DFT results

When HgMgZn2SeTe3 in Pm is calculated with r2SCAN meta-GGA, the hole eff. mass (directional harmonic avg.) is 0.231 m₀, the highest Γ-point phonon frequency of the simulation cell is 281.9 cm⁻¹ and the HgZn<sub>3</sub>SeTe<sub>3</sub>–HgMg<sub>3</sub>SeTe<sub>3</sub> mixing energy (Amm2 endmembers as reference) is 17.05 meV per atom.

We ran HSE06+D3(BJ) on rhombohedral Cl1 H2 Lu1 in R-3m and found that its bulk modulus is 48 GPa.

When cubic Ga1 Ir1 Sr1 Ti1 in F-43m is calculated with TM, the formation enthalpy is -0.1 eV atom⁻¹.

We ran r2SCAN meta-GGA on orthorhombic Cu1 Y1 Zn1 in Cmcm and found that its formation enthalpy is -0.3 eV atom⁻¹.

We ran GFN1-xTB (tight binding) on 1T-niobium diselenide (+0.75% uniaxial deformation along [1-100]) and found that its cell volume per atom is 17 Å^3/atom. In experiments on unstrained NbSe2 (P-6m2), the volume is 22.24 Å³/atom (diffraction).

When tetragonal La1 N1 Rh2 Si2 in I4/mmm is calculated with HSE06 hybrid DFT, the cell volume per atom is 16 Å^3/atom.

When monoclinic Cs1 F5 K2 Rb2 in C2/m is calculated with PET-OMat-S (machine-learned potential), the cell volume per atom is 23 Å^3/atom.

When BaCaSe2O6 in R-3 is calculated with r2SCAN+D3(BJ), the cell volume per atom is 16 Å^3/atom.

When rhombohedral Cd1 Cl6 K2 Sn1 in R-3 is calculated with DFT (PBEsol), the formation enthalpy is -1.5 eV atom⁻¹.

We ran r2SCAN+SOC on FrLuTe2 in P63/mmc and found that its effective mass of electrons is 0.44 m₀.

When orthorhombic As2 La1 Ni2 in Fmmm is calculated with DFT (PBEsol), the near-Fermi-level density of states (DOS, window half-width ≈ 0.4 eV) is 0.510 states/eV per atom.

We ran GW (G0W0 from HSE06) on tetragonal Ge1 O8 Si1 Zr2 in I-4m2 and found that its calculated band gap is 7.3 eV.

When tetragonal Br5 Cs4 Tl1 in I4 ((001)-plane biaxial strain: +1%, cell clamped out of plane) is calculated with HLE16, the ⟨ε<sub>∞</sub>⟩ is 2.231, the mean long-wavelength refractive index is 1.494 and the birefringence Δn (n<sub>e</sub> − n<sub>o</sub>) is 0.000.

We ran DFT (PBEsol) on trigonal Hf2 O1 in P-3m1 (cell parameters taken from Ti<sub>2</sub>O) and found that its room-temperature resistivity is 13 μΩ cm.

When monoclinic Al1 In2 Sb3 in Cm is calculated with DFT-LDA, the cell volume per atom is 32 Å^3/atom.

When Fr4Na4Te3Se in I4mm is calculated with HSE06 hybrid DFT (remark: without LO-TO splitting), the highest optical phonon frequency at Γ is 181 cm⁻¹.

When tetragonal Cu1 Ti1 Zr1 in P4/mmm is calculated with DFT (PBEsol), the calculated band gap is 0.0 eV.

We ran r2SCAN+D3(BJ) on monoclinic Pt3 S2 Se4 in Cm and found that its cell parameter a is 12.21 Å, its lattice constant b is 3.666 Å, its c-axis length is 8.224 Å, its calculated density is 8.795 g/cm3, its average nearest-neighbor distance ⟨d<sub>NN</sub>⟩ is 2.449 Å and its conventional unit cell angle β is 98.12 °.

When HgPb2Cl4 in C2/m is calculated with rev-vdW-DF2, the effective mass of electrons is 0.31 m₀.

We ran DFT (PBEsol) on rhombohedral strontium titanate (SrTiO<sub>3</sub>) in R-3 ((10-10)-plane biaxial strain: +3%, cell clamped out of plane) and found that its calculated band gap is 3.6 eV. Measurements on unstrained SrTiO3 (cubic perovskite, Pm-3m) find a band gap of 3.25 eV.

When orthorhombic Ag1 Ga3 Sr2 in Pmm2 is calculated with DFT (PBEsol), the calculated band gap is 0.0 eV.

When rhombohedral F6 Ga1 V1 in R-3 is calculated with PBEsol+U+SOC, the largest on-site spin moment is 1.885 μB and the magnitude of the largest atomic orbital magnetic moment is 0.046 μB.

When rhombohedral Bi1 Na2 O6 Ta1 in R3 (+0.8% biaxial strain parallel to (0001)) is calculated with HSE06 hybrid DFT, the calculated min. direct gap is 2.986 eV.

We ran DFT-LDA on trigonal K2 Mg2 O7 Si2 in P-31m and found that its cell volume per atom is 11 Å^3/atom.

When tetragonal Al1 Ca1 Ga3 in I4mm (under 8 GPa) is calculated with r2SCAN meta-GGA, the near-Fermi-level density of states (DOS, window half-width ≈ 0.2 eV) is 0.167 states/eV per atom.

When monoclinic Cd2 Hg1 S3 Se1 Zn1 in Pm is calculated with DFT (PBEsol), the formation enthalpy is -0.5 eV atom⁻¹.

We ran HSE06 hybrid DFT on W5TiN6 in P-6m2 and found that its near-Fermi-level density of states (DOS, window half-width ≈ 0.4 eV) is 0.350 states/eV per atom.

We ran PET-MAD-S 1.6 (machine-learned potential) on rhombohedral magnesium cyanamide (MgCN<sub>2</sub>) in R-3m (+1% uniaxial deformation along [0001]) and found that its orientation-averaged phonon thermal conductivity at 300 K is 24.53 W/mK, its κ<sub>ph</sub>(300 K) perpendicular to the c axis is 22.72 W/mK, its c-axis component of the lattice thermal conductivity tensor at 300 K is 28.15 W/mK and its average lattice thermal conductivity of the isotopically pure crystal at 300 K is 25.47 W/mK.

When orthorhombic magnesium orthostannate (Mg<sub>2</sub>SnO<sub>4</sub>) in Pbam (cell parameters taken from Cd<sub>2</sub>SnO<sub>4</sub>) is calculated with MGGAC, the calculated min. direct gap is 3.181 eV.

We ran PET-OMat-S (machine-learned potential) on orthorhombic Co3 Ga2 Ge1 in Cmmm and found that its cell volume per atom is 12 Å^3/atom.

We ran r2SCAN0 on orthorhombic Be1 Te2 Zn1 in Pmn2<sub>1</sub> (+2.4% uniaxial deformation along [001]) and found that its calculated min. direct gap is 3.639 eV.

When CaCdO2 in P3121 is calculated with r2SCAN meta-GGA, the effective mass of electrons is 0.38 m₀.